DFT results

We ran DFT-r2SCAN on MnV5Co8Ga2 in Amm2 and found that its mean distance from V to its 8 nearest neighbours is 2.483 Å.

We ran DFT-HSE06 on Ni at the Mg position (Ni(Mg)) in CaIrO3-type magnesium metasilicate (1 in 10) and found that its calculated widest gap near the Fermi level is 5.200 eV, its calculated gap between filled and empty levels is 5.200 eV, its net spin moment of the cell is 2 μB and its largest spin moment on one atom is 1.698 μB. In experiments on undoped MgSiO3 (enstatite, Pbca), the band gap is 8.8 eV (300 K, normal-incidence specular reflectance).

When the (010) face of Pb2HgS2I2 in C2/m, #12 (11.1 Å film) is calculated with DFT-r2SCAN, the surface energy is 0.25 J/m2.

We ran DFT-r2SCAN on the (110) face of intermetallic Y3Ag2In in P4/mmm, #123 (5.1 Å film) and found that its surface energy is 1.06 J/m2.

We ran DFT-PBEsol on orthorhombic MnCoGe and found that its density of states within about 0.4 eV of the Fermi level is 0.637 states/eV per atom, its spin polarisation near the Fermi level is -29.00 % and its largest spin moment on one atom is 3.023 μB. Experiment gives MnCoGe (Pnma) an ordered moment of 3.54 μB (for Mn, 1.2 K, neutron powder diffraction).

We ran r2SCAN+rVV10 on a neutral Rb vacancy (V(Rb)) in RbLiCrO4 (rubidium lithium chromium oxide) in P31c, #159 (42-atom cell) and found that its net spin moment of the cell is 1 μB and its largest spin moment on one atom is 0.081 μB.

We ran DFT-r2SCAN on Mg at the Zn position (Mg(Zn)) (14-fold site) in intermetallic Y4FeZn3 in P4/mmm, #123 (1 in 12) and found that its spin polarisation near the Fermi level is -17.17 %.

When cubic K2SiF6 in Fm-3m is calculated with DFT-PBEsol, the mean electron effective mass is 0.56 m_e.

When the (100) face of In2AlSb3 (indium aluminum antimonide) in Pmmn, #59 (5.0 Å film) is calculated with DFT-r2SCAN (remark: doubtful), the density of states within about 0.2 eV of the Fermi level is 0.275 states/eV per atom.

When intermetallic TiTaCo2 in P4/mmm, #123 is calculated with DFT-PBEsol, the volume is 13.0 Å³/atom.

We ran DFT-r2SCAN on Hg at the Ga position (Hg(Ga)) (site 1 of 3) in In4Ga3AlSb8 (indium gallium aluminum antimonide) in Pm, #6 (1 in 6) and found that its lattice constant a is 7.744 Å, its lattice constant b is 4.489 Å, its lattice constant c is 14.85 Å, its mean distance from the doped site to its 4 nearest neighbours is 2.795 Å and its change in volume per atom is 0.808 %.

When the (001) face of intermetallic NiAl12 in Im-3, #204 (3.7 Å film) is calculated with DFT-PBEsol, the surface energy is 1.11 J/m2.

We ran SCAN+rVV10 on SrCa3Rh in P-1 and found that its density of states within about 0.2 eV of the Fermi level is 0.602 states/eV per atom.

We ran SevenNet-l3i5 (machine-learned potential) on S at the F position (S(F)) in Rb2NaTiF6 (rubidium sodium titanium fluoride) in Fm-3m, #225 (1 in 24) and found that its substitution energy is 2.98 eV.

We ran rVV10 on SnPt4Se10 (tin platinum selenide) in P-3m1, #164 and found that its bulk modulus is 49 GPa.

When the (11-20) face of intermetallic Co5Pd in P-3m1, #164 (7.6 Å film) is calculated with DFT-r2SCAN, the mean distance to the nearest neighbour is 2.376 Å, the distance between the film's outermost nuclei is 7.014 Å and the shortest distance between two atoms is 2.298 Å.

When a neutral Nb vacancy (V(Nb)) (site 1 of 5) in TaNb14Sb (tantalum niobium antimonide) in P4/mmm, #123 (32-atom cell, from the pure elements) is calculated with DFT-r2SCAN, the formation energy is 2.80 eV.

When Ca4In2O (calcium indium oxide) in I41/amd, #141 is calculated with DFT-HSE06, the calculated band gap is 0.00 eV.

When Co2Ge3Si in Aem2, #39 is calculated with DFT-PBEsol, the volume is 13.6 Å³/atom.

When Ta3Nb9Cr4 in Pm-3m is calculated with DFT-PBEsol, the calculated band gap is 0.00 eV.

We ran DFT (LDA) on GeSi6C in Amm2 and found that its density of states within about 0.4 eV of the Fermi level is 0.116 states/eV per atom.

When SrPdP (strontium palladium phosphide) in P63/mmc, #194 is calculated with DFT-PBEsol (remark: doubtful), the density of states within about 0.4 eV of the Fermi level is 0.522 states/eV per atom.

We ran DFT-PBEsol on the (010) face of LaY2RhPd2Sn3 in Amm2, #38 (6.5 Å film) and found that its surface energy is 1.40 J/m2.

When a neutral S-on-Hg antisite (site 2 of 2) in CdHg3S2Te2 in Amm2 (32-atom cell, from the pure elements) is calculated with DFT-HSE06 (remark: doubtful: it includes the strain energy of another functional's geometry), the formation energy is 1.88 eV.

When BaSrUCoO6 in F-43m, #216 is calculated with DFT-r2SCAN, the net magnetic moment is 0.30 μB/atom.

We ran DFT-PBEsol on the (100) face of intermetallic Nb5Fe in Cmmm, #65 (6.8 Å film) and found that its density of states within about 0.2 eV of the Fermi level is 1.195 states/eV per atom, its spin polarisation near the Fermi level is -6.19 % and its largest spin moment on one atom is 1.701 μB.

We ran DFT-PBEsol on the neutral Pt self-interstitial (Pt(i)) in intermetallic ScPtZn in Cmcm, #63 (36-atom cell, from the pure elements) and found that its formation energy is 0.72 eV.

When a thin (001)-oriented layer of CaIn2Ir4Ge4 (calcium indium iridium germanide) (about 13 Å thick (on the ordered crystal's own axes), with Sn for the outermost Ge) is calculated with DFT-HSE06, the work function is 4.74 eV.

We ran N12 on the (11-20) surface of GaAlBi2 in R3m (9.0 Å film) and found that its electron affinity is 3.44 eV.

We ran DFT-PBEsol on the (001) surface of K2CdGeSe4 in I-42m (6.8 Å film) and found that its electron affinity is 5.48 eV.

When Ga3N2P in P31m, #157 is calculated with DFT-PBEsol, the volume is 14.0 Å³/atom.

When Sr6Te4SSe in C2/m is calculated with DFT-PBEsol, the volume is 33.4 Å³/atom.